BaIrO5 (barium iridium oxide) (space group P-1, no. 2)
functional: r2SCAN
atomic volume: 13.8 Å³ per atom

arsenic pentoxide (space group C2/c, no. 15)
functional: r2SCAN+U
atomic volume: 11.4 Å³ per atom
measured: As2O5 (P212121): volume 12.07 Å³/atom (diffraction)

LaAl4Si3 (lanthanum aluminum silicide) (space group P-1, no. 2)
functional: r2SCAN
atomic volume: 20.9 Å³ per atom

Pt2ScInTe5 (platinum scandium indium telluride) (space group P-3m1, no. 164)
functional: r2SCAN+rVV10
atomic volume: 26.1 Å³ per atom

CoGaGe2 (space group Cmcm)
functional: r2SCAN
atomic volume: 16.5 Å³ per atom

Cu1 Fe1 Ge4 Sr4 Zn2 (space group P3m1, no. 156)
functional: r2SCAN
atomic volume: 24.2 Å³ per atom

Pb2TiO6 (space group Pbcn)
functional: r2SCAN+rVV10
atomic volume: 12.3 Å³ per atom

Ti4Ta7Mn (space group P4/mmm)
functional: r2SCAN
atomic volume: 17.4 Å³ per atom

HfO2 (space group Pnma)
functional: r2SCAN+rVV10
atomic volume: 11.5 Å³ per atom
measured: HfO2 (P21/c): volume 11.53 Å³/atom (diffraction)

Ga3Ge2 (gallium germanide) (space group C2, no. 5)
functional: r2SCAN
atomic volume: 21.1 Å³ per atom

Ba2Mn2O5 (space group C2)
functional: HSE06
atomic volume: 14.4 Å³ per atom

Br2 Cd1 Cl3 (space group P1, no. 1), NSP calculation
functional: r2SCAN+rVV10
atomic volume: 27.9 Å³ per atom

ordered Mg0.5Zn2.5Ir (space group I4mm, no. 107)
functional: r2SCAN
atomic volume: 13.9 Å³ per atom

yttrium cobaltite (space group Cc, no. 9)
functional: r2SCAN
atomic volume: 12.3 Å³ per atom

La-Pt-Au compound LaPtAu (space group P-62m, no. 189)
functional: r2SCAN
atomic volume: 22.6 Å³ per atom

magnesium oxide (space group P4/mmm, no. 123), NSP calculation
functional: r2SCAN+rVV10
atomic volume: 15.5 Å³ per atom
measured: MgO (Fm-3m): volume 9.34 Å³/atom (300 K, diffraction)

ordered Ga0.6Al0.4N (space group P21, no. 4)
functional: r2SCAN
atomic volume: 11.0 Å³ per atom

Cu2GaGe (copper gallium germanide) (space group P3m1, no. 156), NSP calculation
functional: r2SCAN
atomic volume: 15.7 Å³ per atom

RuIrO3 (space group P1)
functional: r2SCAN
atomic volume: 11.0 Å³ per atom

V3O4 (vanadium oxide) (space group Fdd2, no. 43)
functional: r2SCANh
atomic volume: 10.1 Å³ per atom

O6 S1 Sr3 (space group P-1, no. 2)
functional: r2SCAN
atomic volume: 15.1 Å³ per atom

MgV6S12 (magnesium vanadium sulfide) (space group P21/m, no. 11)
functional: r2SCAN
atomic volume: 18.5 Å³ per atom

Sr3Er2Ru12O36 (strontium erbium ruthenium oxide) (space group P-3m1, no. 164)
functional: r2SCAN
atomic volume: 13.2 Å³ per atom

RuB3 (ruthenium boride) (space group Pmm2, no. 25)
functional: r2SCAN
atomic volume: 8.4 Å³ per atom

BiNbSb2Te6 (space group P31m)
functional: r2SCAN+rVV10
atomic volume: 31.3 Å³ per atom

NiFe2O4 (space group P4122)
functional: HSE06
atomic volume: 10.3 Å³ per atom

Cu4 O4 S1 Te1 (space group P1, no. 1)
functional: r2SCAN+rVV10
atomic volume: 12.9 Å³ per atom

Co1 Si1 Te4 (space group P4/mmm, no. 123)
functional: r2SCAN+rVV10
atomic volume: 25.5 Å³ per atom

O-form phosphorus pentoxide
functional: r2SCAN
atomic volume: 12.7 Å³ per atom
measured: volume 12.45 Å³/atom (diffraction)

VTcO4 (space group I41md)
functional: r2SCAN
atomic volume: 10.4 Å³ per atom

strontium peroxide (space group C2, no. 5)
functional: r2SCAN
atomic volume: 15.3 Å³ per atom
measured: SrO2 (I4/mmm): volume 13.76 Å³/atom (diffraction)

Cr2Si (space group Immm)
functional: r2SCAN
atomic volume: 12.0 Å³ per atom